HSE06@PBE predicts that GaAl2AsSb2 (Pm) has a theoretical min. direct gap of 1.048 eV.

HSEsol predicts that TiGe3O8 (C2/m) has a theoretical min. direct gap of 3.581 eV.

HSE gives WN2 (P-6m2) a theoretical min. direct gap of 2.068 eV.

GGA-PBE predicts that BaSn3O4 (Cm) has a theoretical min. direct gap of 0.879 eV.

LDA predicts that TiWO5 (Pmm2) (-1.6% uniaxial strain along [010]) (remark: doubtful: the gap is so narrow that the bands may be crossed or inverted) has a theoretical min. direct gap of 0.364 eV.

PBE0@PBE predicts that a sheet of Al4TeSe2S (+1% uniaxial strain in its plane, at right angles to a shortest lattice vector) has a theoretical min. direct gap of 2.902 eV.

GGA-PBEsol gives orthorhombic BaBr2 (P = 8 GPa) a theoretical min. direct gap of 3.717 eV.

HSE06@PBE gives Ga3NO3 (R-3m) (+2% [11-20] uniaxial strain) a theoretical min. direct gap of 2.917 eV.

HSE06@PBE gives YAlO3 (R32) (-3% [0001] uniaxial strain) a theoretical min. direct gap of 5.837 eV.

PBE0@PBE gives HfSnTe4 (I-4) ((001)-plane biaxial strain: +2.4%) a theoretical min. direct gap of 1.945 eV.

GW (G₀W₀@PBE) predicts that SnSi3 (R3m) has a theoretical min. direct gap of 0.816 eV.

In the lab, Al0.5Ga1.5O3 (alloy, monoclinic beta, C2/m) shows a band gap of 5.15 eV (film, XPS energy loss onset). HSE06@PBE gives Ga3AlO6 (Cm) (-0.8% biaxial strain in the (001) plane) a theoretical min. direct gap of 4.777 eV.

As measured, unstrained ZnGeP2 (chalcopyrite, I-42d) has a smallest direct gap of 2.37 eV (298 K). HSE06@PBE predicts that ZnGeP2 (I-42d) (on the lattice of CdGeP2) has a theoretical min. direct gap of 1.331 eV.

PBE+D3 predicts that Al3PN2 (Cmc2_1) has a theoretical min. direct gap of 2.564 eV.

PBE+D3(BJ) gives ZrPtS4 (P2/m) a theoretical min. direct gap of 0.829 eV.

HSE06@PBE gives Cd4HgSe5 (Cm) a theoretical min. direct gap of 1.020 eV.

rev-vdW-DF2 gives HfGe5N8 (R-3m) a theoretical min. direct gap of 0.673 eV.

HSE06@PBE predicts that scheelite ZrGeO4 has a theoretical min. direct gap of 6.103 eV.

PBE+D3(BJ) gives Bi4Sb2Te9 (C2/m) (remark: doubtful: the gap is so narrow that the bands may be crossed or inverted) a theoretical min. direct gap of 0.122 eV.

HSE06@PBE predicts that ZnSiN2 (P3m1) has a theoretical min. direct gap of 2.229 eV.

HSE06+D3(BJ) gives Cd4HgS5 (Imm2) a theoretical min. direct gap of 1.757 eV.

In experiments on unstrained BaTiO3 (Pm-3m), the band gap is 3.41 eV (thermal gap from high-temperature equilibrium conductivity (above 600 C), conductivity minimum vs PO2). HSE predicts that cubic BaTiO3 (Pm-3m) (+0.75% biaxial strain in the (110) plane) has a theoretical min. direct gap of 3.076 eV.

GW (G₀W₀@PBE) predicts that BiSb3Se4Te2 (Pm) has a theoretical min. direct gap of 0.421 eV.

Experiment gives unstrained CsI (B2 (CsCl-type), Pm-3m) a band gap of 6.3 eV. GW (G₀W₀@PBE) gives CsI (Fm-3m) ((001)-plane biaxial strain: +3%) a theoretical min. direct gap of 5.868 eV.

r²SCAN gives Pb2BiTaO6 (Fm-3m) a theoretical min. direct gap of 1.370 eV.

PW91 gives Ge2Zr3O10 (R-3m) (P = 2 GPa) a theoretical min. direct gap of 2.040 eV.

PBE0@PBE gives rhombohedral MoS2 ((0001)-plane biaxial strain: -0.75%) a theoretical min. direct gap of 3.051 eV.

In the lab, HfO2 (phase not stated) shows a smallest direct gap of 5.9 eV. GW (G₀W₀@LDA) gives cubic HfO2 (Fm-3m) a theoretical min. direct gap of 5.609 eV.

rSCAN predicts that a nanosheet of GeSb2Te4 (-0.5% in-plane uniaxial strain perpendicular to the shortest lattice vector) has a theoretical min. direct gap of 0.612 eV.

HSE03 gives BiSbO4 (Cmmm) (cell parameters taken from BiVO4) a theoretical min. direct gap of 2.933 eV.

TASK predicts that Sn2GeSe6 (P-31m) ((0001)-plane biaxial strain: +1.2%) has a theoretical min. direct gap of 1.361 eV.

WC predicts that HfSiC2 (P3m1) has a theoretical min. direct gap of 1.156 eV.